{"compound": "MoO6SiV2", "space_group": "No. 1", "method": "r2SCAN+U", "remark": "without LO-TO splitting", "highest zone-center phonon [cm-1]": 747}
{"compound": "FO3Tc", "space_group": "No. 14", "method": "r2SCAN+rVV10", "remark": "without LO-TO splitting", "highest zone-center phonon [cm-1]": 1019}
{"compound": "Ca2NiO6W", "space_group": "No. 14", "method": "r2SCAN+U", "remark": "without LO-TO splitting", "highest zone-center phonon [cm-1]": 829}
{"compound": "BiCaMg2P", "space_group": "No. 156", "method": "r2SCAN+rVV10", "remark": "without LO-TO splitting", "highest zone-center phonon [cm-1]": 299}
{"compound": "GaGeAsSe", "space_group": "P3m1", "method": "r2SCAN+rVV10", "remark": "without LO-TO splitting", "highest zone-center phonon [cm-1]": 317}
{"compound": "Al2O4Sr", "space_group": "No. 178", "method": "r²SCAN", "remark": "has imaginary modes; without LO-TO splitting", "highest zone-center phonon [cm-1]": 936}
{"compound": "O4SbV", "space_group": "No. 109", "method": "r2SCAN+U", "remark": "without LO-TO splitting", "highest zone-center phonon [cm-1]": 770}
{"compound": "LiNaTe", "space_group": "No. 62", "method": "r2SCAN+rVV10", "remark": "without LO-TO splitting", "highest zone-center phonon [cm-1]": 335}
{"compound": "BiCu3S4", "space_group": "No. 31", "method": "r²SCAN", "remark": "without LO-TO splitting", "highest zone-center phonon [cm-1]": 312}
{"compound": "As4Ca5P4", "space_group": "No. 12", "method": "r²SCAN", "remark": "without LO-TO splitting", "highest zone-center phonon [cm-1]": 461}
{"compound": "GeMnOSe", "space_group": "No. 129", "method": "r2SCAN+rVV10", "remark": "has imaginary modes; without LO-TO splitting", "highest zone-center phonon [cm-1]": 833}
{"compound": "GeRuTe", "space_group": "P21/c", "method": "r²SCAN", "remark": "without LO-TO splitting", "highest zone-center phonon [cm-1]": 258}
{"compound": "ordered Ga0.2Al0.8P", "space_group": "No. 44", "method": "r²SCAN", "remark": "without LO-TO splitting", "highest zone-center phonon [cm-1]": 455}
{"compound": "C40 Si2Ti", "space_group": "No. 180", "method": "r²SCAN", "remark": "without LO-TO splitting", "highest zone-center phonon [cm-1]": 395}
{"compound": "Zr4Ir2N", "space_group": "Fd-3m", "method": "r²SCAN", "remark": "has imaginary modes; without LO-TO splitting", "highest zone-center phonon [cm-1]": 475}
{"compound": "GeO8S2", "space_group": "No. 146", "method": "r²SCAN", "remark": "without LO-TO splitting", "highest zone-center phonon [cm-1]": 1408}
{"compound": "Ag2CdSnTe3S", "space_group": "Cm", "method": "r2SCAN+rVV10", "remark": "without LO-TO splitting", "highest zone-center phonon [cm-1]": 301}
{"compound": "O15S2Sb6", "space_group": "No. 37", "method": "r²SCAN", "remark": "without LO-TO splitting", "highest zone-center phonon [cm-1]": 1203}
{"compound": "Te-I", "method": "r2SCAN+rVV10", "remark": "without LO-TO splitting", "highest zone-center phonon [cm-1]": 137, "expt.": "highest zone-centre phonon 144 cm⁻¹ (crystalline tellurium (helical chains), Raman spectroscopy)"}
{"compound": "monazite-type CeO4P", "method": "r2SCAN+U", "remark": "without LO-TO splitting", "highest zone-center phonon [cm-1]": 1087, "expt.": "highest zone-centre phonon 1091 cm⁻¹ (monoclinic (monazite type), powder, infrared spectroscopy)"}
{"compound": "L21 CuNi2Sn", "method": "r²SCAN", "remark": "has imaginary modes; without LO-TO splitting", "highest zone-center phonon [cm-1]": 228}
{"compound": "F4Si", "space_group": "No. 217", "method": "r2SCAN+rVV10", "remark": "without LO-TO splitting", "highest zone-center phonon [cm-1]": 978}
{"compound": "BaCu2F2Se2Sr", "space_group": "No. 99", "method": "r²SCAN", "remark": "without LO-TO splitting", "highest zone-center phonon [cm-1]": 284}
{"compound": "Ba2Se4Ti", "space_group": "No. 11", "method": "r2SCAN+rVV10", "remark": "without LO-TO splitting", "highest zone-center phonon [cm-1]": 370}
{"compound": "Cu2C2N3H2Br2", "space_group": "No. 15", "method": "r²SCAN", "remark": "without LO-TO splitting", "highest zone-center phonon [cm-1]": 3278}
{"compound": "ordered Sr0.5Ca0.5N2", "space_group": "No. 5", "method": "r²SCAN", "remark": "without LO-TO splitting", "highest zone-center phonon [cm-1]": 1544}
{"compound": "BaCoO5Ta", "space_group": "No. 15", "method": "r2SCAN+U", "remark": "has imaginary modes; without LO-TO splitting", "highest zone-center phonon [cm-1]": 893}
{"compound": "Ag3SbS4", "space_group": "I-42m", "method": "r²SCAN", "remark": "without LO-TO splitting", "highest zone-center phonon [cm-1]": 338}
{"compound": "AgCaF4", "space_group": "No. 140", "method": "r²SCAN", "remark": "without LO-TO splitting", "highest zone-center phonon [cm-1]": 455}
{"compound": "Ca2Nb2O7", "space_group": "Fd-3m", "method": "r²SCAN", "remark": "has imaginary modes; without LO-TO splitting", "highest zone-center phonon [cm-1]": 878}
{"compound": "Cr5MgS8", "space_group": "No. 119", "method": "r²SCAN", "remark": "without LO-TO splitting", "highest zone-center phonon [cm-1]": 396}
{"compound": "Ge3Rh5", "space_group": "No. 55", "method": "r²SCAN", "remark": "has imaginary modes; without LO-TO splitting", "highest zone-center phonon [cm-1]": 289}